Simulation summary

tetragonal AgZnPO4 (silver zinc phosphate) (space group I-4), +1.6% equibiaxial strain in (001), other strain components zero; HSE06; calculated smallest direct gap: 4.347 eV; energy relative to the unstrained cell: 3.574 meV/atom; mean in-plane stress, positive in tension: 2.387 GPa
tetragonal Sr3ZnN2O (space group P4/mmm); PBEsol (remark: doubtful); static dielectric constant: 19.6
rhombohedral TeSeO6 (space group R-3), [0001] axis strained uniaxially by +1.2%; TASK; calculated band gap: 1.74 eV
L12-ordered Cu3Ag; MS2; calculated band gap: 0.00 eV
cubic Ti3GaB (space group Pm-3m); HSE12 (remark: without LO-TO splitting); highest zone-center phonon: 760 cm-1
tetragonal Ni4PtAl5 (space group P4/mmm); optB88-vdW; calculated band gap: 0.00 eV
tetragonal V2Mn3 (space group I4/mmm); r²SCAN (remark: doubtful: a missing or small moment may come from starting with too little spin, or none); volume: 11.4 Å³/atom
L12 Ni3Sn; vdW-DF2; density of states within about 0.4 eV of the Fermi level: 1.042 states/eV per atom
rhombohedral Ag2InSnSb2 (space group R3m); r²SCAN; elastic constant C33: 71.67 GPa; elastic constant C44: 7.67 GPa; Poisson's ratio (Hill average): 0.442; longitudinal speed of sound in a polycrystal: 3.130 km/s; transverse speed of sound in a polycrystal: 1.013 km/s; elastic Debye temperature: 116.3 K
ZrPtPb (space group F-43m); PBEsol; bulk modulus: 136 GPa
cubic Sc6TaSbO2 (space group Fm-3m); PBEsol (remark: without LO-TO splitting); highest zone-center phonon: 444 cm-1
Mg2YNi2 (space group I4/mmm); AM05; volume: 17.9 Å³/atom
cubic La3CaAu (space group Pm-3m); MACE-MPA-0 (machine-learned potential); formation energy: -0.13 eV/atom
tetragonal Ta2NbRu (space group P4/mmm), biaxially strained by -1.5% in the (100) plane; OFR2; density of states within about 0.2 eV of the Fermi level: 0.503 states/eV per atom; mean Fermi velocity: 5.510 10⁵ m/s; energy relative to the unstrained cell: 8.647 meV/atom; mean in-plane stress, positive in tension: -5.408 GPa
tetragonal Mg4In3Ga (space group P4/mmm); PET-OMat-S (machine-learned potential); volume: 22.5 Å³/atom
cubic ScIrAg6 (space group Fm-3m); r²SCAN; density: 10.71 g/cm³; mean distance to the nearest neighbour: 2.894 Å; lattice constant a: 8.186 Å; mean distance from the Ag site to its 12 nearest neighbours: 2.894 Å
rhombohedral Mg2Co3Ga (space group R-3m); MN15-L; density of states within about 0.2 eV of the Fermi level: 0.418 states/eV per atom; spin polarisation near the Fermi level: -38.14 %; largest spin moment on one atom: 1.834 μB
trigonal Sn3Se4Te2 (space group P-3m1); HSE06; density of states within about 0.2 eV of the Fermi level: 0.090 states/eV per atom
monoclinic Al2In2NP2As (space group Pm); TPSSh; volume: 20.6 Å³/atom
rhombohedral In3GaSe2S2 (space group R3m); HSE06+D3(BJ); volume: 25.5 Å³/atom
D022 TaPd3 (space group I4/mmm), +1.2% uniaxial strain along [100]; EAM (force field) (remark: without LO-TO splitting); highest zone-center phonon: 191 cm-1
rhombohedral KLaS2 (potassium lanthanum sulfide) (space group R-3m), [1-100] axis strained uniaxially by -1.5%; HSE06; calculated band gap: 3.46 eV [lab value: KLaS2 (R-3m): band gap = 3.82 eV (doped, band edge in photoluminescence excitation)]
tetragonal HgZnTe2 (space group P-4m2); PBEsol (remark: without LO-TO splitting); highest zone-center phonon: 175 cm-1
cubic Dy4Pt4BiSb3 (space group P-43m); HSE06 (remark: doubtful: it includes the strain energy of another functional's geometry); energy of mixing from DyPtSb and DyPtBi in the F-43m structure: -173.5 meV/atom
MoS3 (space group Imma), +2% biaxial strain in the (001) plane; r²SCAN; longest distance from Mo to its first shell of neighbours: 2.415 Å; strain normal to the (001) plane: -2.528 %
CaMoN2 (space group P63/mmc); r²SCAN; volume: 11.2 Å³/atom
orthorhombic AgAl3 (space group Pmmm), fixed NiAl3 cell; MS2; calculated band gap: 0.00 eV
cubic perovskite caesium magnesium chloride (space group Pm-3m); B3PW91 (remark: without LO-TO splitting); highest zone-center phonon: 210 cm-1
trigonal InGaN2 (space group P3m1), [0001] axis strained uniaxially by -2%; PBEsol; energy relative to the unstrained cell: 4.532 meV/atom; uniaxial stress, positive in tension: -5.075 GPa
orthorhombic Co4AlGa2Ge (space group Pmmm); r²SCAN; magnetic moment: 0.28 μB/atom
rhombohedral YSc3GaN5 (space group R3m); r²SCAN; volume: 11.6 Å³/atom
CsClF6 (space group R-3m), -1% uniaxial strain along [11-20]; r²SCAN+rVV10; calculated band gap: 3.40 eV